Calculated properties

According to DFT (r2SCAN), TaNb2W3C5 (Cm) (remark: doubtful: it includes the strain energy of another functional's geometry) has a heat of formation of -0.32 eV atom⁻¹.
According to DFT-PBEsol, Sr2NbTiO6 (P4/mmm) has a heat of formation of -3.14 eV atom⁻¹.
At the DFT-PBE level, HfTi5N6 (C2/m) (remark: doubtful: it includes the strain energy of another functional's geometry) shows a heat of formation of -1.91 eV atom⁻¹.
According to PET-OMat-S (machine-learned potential), SrAgAs (P63/mmc) has a heat of formation of -0.79 eV atom⁻¹.
At the DFT-PBE level, BiSbTe3 (P2/m) (remark: doubtful: it includes the strain energy of another functional's geometry) shows a heat of formation of -0.16 eV atom⁻¹.
According to DFT-PBE, Ga8PN5As2 (Imm2) (remark: doubtful: it includes the strain energy of another functional's geometry) has a heat of formation of -0.19 eV atom⁻¹.
At the DFT (LDA) level, TiSnO4 (Cmmm) shows a heat of formation of -2.61 eV atom⁻¹.
According to MACE-MPA-0 (machine-learned potential), Mg2TiSnO6 (R3) has a heat of formation of -2.65 eV atom⁻¹.
At the DFT-PBEsol level, ordered Hf0.5Ti0.5Si2 (Amm2) (remark: doubtful: it includes the strain energy of another functional's geometry) shows a heat of formation of -0.65 eV atom⁻¹.
According to DFT (r2SCAN), Ni3PtGeSi3 (Pm) has a heat of formation of -0.47 eV atom⁻¹.
At the rev-vdW-DF2 level, MnFeSe2 (P-4m2) shows a heat of formation of -0.29 eV atom⁻¹.
According to PET-MAD-S 1.6 (machine-learned potential), MoSeTe (P-3m1) (remark: doubtful: it includes the strain energy of another functional's geometry) has a heat of formation of -0.50 eV atom⁻¹.
At the DFT-PBEsol level, TiNi3-type ThPd3 (P63/mmc) shows a heat of formation of -0.94 eV atom⁻¹. In experiments on it, the formation enthalpy is -344 kJ/mol (give or take 0.033, by high-temperature direct synthesis calorimetry).
At the DFT (LDA) level, Mn3Pt (P63/mmc) shows a heat of formation of -0.25 eV atom⁻¹.
According to DFT-PBEsol, ordered Ba2RuTa0.5Nb0.5O6 (I4/mmm) has a heat of formation of -2.56 eV atom⁻¹.
At the SevenNet-0+D3(BJ) (machine-learned potential) level, BaSrTiSnO6 (Pmmm) shows a heat of formation of -2.80 eV atom⁻¹.
According to PBE+D3, KNa2Cl3 (Immm) (remark: doubtful: it includes the strain energy of another functional's geometry) has a heat of formation of -2.00 eV atom⁻¹.
According to DFT-PBEsol, Cu2SeSO8 (Amm2) has a heat of formation of -0.87 eV atom⁻¹.
At the MACE-MPA-0 (machine-learned potential) level, Sr3ZrHfTiO9 (Amm2) shows a heat of formation of -3.38 eV atom⁻¹.
At the AM05 level, ordered W0.5Mo0.5P1.5As0.5 (Cm) (remark: doubtful: it includes the strain energy of another functional's geometry) shows a heat of formation of -0.43 eV atom⁻¹.
At the DFT-PBEsol level, HgZn2S2Se (Imm2) shows a heat of formation of -0.58 eV atom⁻¹.
At the DFT (r2SCAN) level, Ta3W2Cr3N4 (P4mm) shows a heat of formation of -0.65 eV atom⁻¹.
According to DFT (LDA), a two-dimensional crystal of Ga4N3Cl3 (Cm) (1 layer) (remark: doubtful: it includes the strain energy of another functional's geometry) has a heat of formation of -0.73 eV atom⁻¹.
At the revPBE level, Cs4SnPb3I12 (Pm) (remark: doubtful: it includes the strain energy of another functional's geometry) shows a heat of formation of -1.08 eV atom⁻¹.